| Compound | Symmetry | Case | observed | Functional | Remark | Result |
|---|---|---|---|---|---|---|
| tetragonal Ag2ScBO4 | I-4 | [100], [001] shear strain component = +1.2% | - | CAM-B3LYP | - | calculated minimum vertical band gap 6.147 eV |
| triclinic Zn3CdSSe2Te | P1 | under uniaxial strain of +1.6% in the [001] direction | - | HSE | - | calculated minimum vertical band gap 1.957 eV |
| alpha-zirconium nitride bromide | - | - | - | MN12-SX | - | calculated minimum vertical band gap 3.190 eV |
| monoclinic Y4Si3GeO14 | Pm | - | - | DD-r2SCANH | - | calculated minimum vertical band gap 8.238 eV |
| zinc blende ZnS | F-43m | - | band gap 3.68 eV (cubic, 298 K) | HSE | - | calculated minimum vertical band gap 3.317 eV |
| tetragonal Al2SiTe | I-42d | - | - | r²SCAN | - | calculated minimum vertical band gap 1.281 eV |
| monoclinic GaSeI | C2/m | - | - | DFT-LDA | - | calculated minimum vertical band gap 0.951 eV |
| hexagonal Mg3ZnO4 | P-6m2 | - | - | HSE | - | calculated minimum vertical band gap 4.524 eV |
| LuNbN2 | P63/mmc | - | - | GGA-PBEsol | doubtful: the gap is so narrow that the bands may be crossed or inverted | calculated minimum vertical band gap 0.180 eV |
| rhombohedral IGZO | R3m | 2.5 GPa | InGaZnO4 (R-3m) at ambient pressure: band gap 3.27 eV (powder, optical gap) | evGW0@PBEsol | - | calculated minimum vertical band gap 3.350 eV |
| Si2CN4 | Aea2 | -1.2% uniaxial strain along [100] | - | HISS | - | calculated minimum vertical band gap 6.607 eV; strain energy Es 0.939 meV per atom; σ (uniaxial, tension positive) -1.935 GPa |
| In2O3 | Pbcn | +1.5% uniaxial strain along [010], other dimensions held | unstrained In2O3 (cubic, Ia-3): band gap 2.8 eV (direct) | GW (G0W0 from PBE) | - | calculated minimum vertical band gap 1.707 eV |
| monoclinic Li2Al2Se3Te | C2 | - | - | WC | - | calculated minimum vertical band gap 2.693 eV |
| RbAuH2I4 | I222 | on the lattice of RbAgH2I4 | - | DFT-LDA | - | calculated minimum vertical band gap 2.322 eV |
| monoclinic Li2Ba2ZrS5 | C2/m | +1% (001) biaxial strain, out-of-plane dimension fixed | - | DSH | - | calculated minimum vertical band gap 2.856 eV |
| monoclinic ZrSSe | P2_1/m | - | - | SOGGA | - | calculated minimum vertical band gap 0.726 eV |
| Ca2Ag2SeTeF2 | P4mm | - | - | AM05 | - | calculated minimum vertical band gap 0.917 eV |
| tetragonal BaScSiF | P4/nmm | - | - | HSE | - | calculated minimum vertical band gap 1.412 eV |
| NaCl-type thallous bromide | - | - | TlBr (Pm-3m): smallest direct gap 3.05 eV (optical) | PBEsol+SOC | - | calculated minimum vertical band gap 1.628 eV |
| monoclinic Mg4TaNbN6 | Cm | +0.8% (100) biaxial strain | - | optB86b-vdW | - | calculated minimum vertical band gap 2.935 eV |
| MnAlGe | I4mm | - | - | HISS | - | calculated minimum vertical band gap 2.532 eV |
| orthorhombic CaInCl3 | Cmcm | - | - | evGW0@PBEsol | - | calculated minimum vertical band gap 5.554 eV |
| Mg2Hg2Se3Te | P3m1 | +2% biaxial strain in the (0001) plane, other dimensions held | - | evGW@r2SCAN | - | calculated minimum vertical band gap 0.739 eV |
| trigonal Al2PAs | P3m1 | 2 GPa | - | DD-PBE0 | - | calculated minimum vertical band gap 2.681 eV |
| orthorhombic Cs2PtI2Br2 | Pmm2 | - | - | LAK | - | calculated minimum vertical band gap 1.713 eV |
| trigonal BaSr2Bi2 | P-3m1 | at the lattice parameters of BaSr2Sb2 | - | revPBE0 | - | calculated minimum vertical band gap 2.107 eV |
| ZnCd2Al2S6 | P1 | - | - | HISS | - | calculated minimum vertical band gap 3.823 eV |
| trigonal In2Ga2STe3 | P3m1 | -1.5% (0001) biaxial strain | - | HSE06+D3(BJ) | - | calculated minimum vertical band gap 1.190 eV; strain energy Es 4.127 meV per atom; mean in-plane stress σ∥ (positive = tensile) -1.499 GPa |
| wurtzite BeO | P63mc | +1% biaxial strain in the (10-10) plane | unstrained BeO (wurtzite, P63mc): band gap 10.6 eV | MN12-SX | - | calculated minimum vertical band gap 9.416 eV |
| cubic stannic oxide | Pa-3 | [110], [001] shear strain component = +0.75% | unstrained SnO2 (tetragonal, P42/mnm): band gap 3.6 eV | HSE | - | calculated minimum vertical band gap 2.763 eV; strain energy Es 0.243 meV per atom; shear stress 0.946 GPa |
| As2OSeS | P1 | - | - | RS-DDH | doubtful: the cells may differ in a second way, such as a distortion that only some of them made, so their differences needn't come from the stated change | calculated minimum vertical band gap 2.796 eV |
| orthorhombic Cs2Pb2I2Cl3Br | Amm2 | [100], [001] shear strain component = +5.4% | - | DFT-LDA | - | calculated minimum vertical band gap 1.511 eV |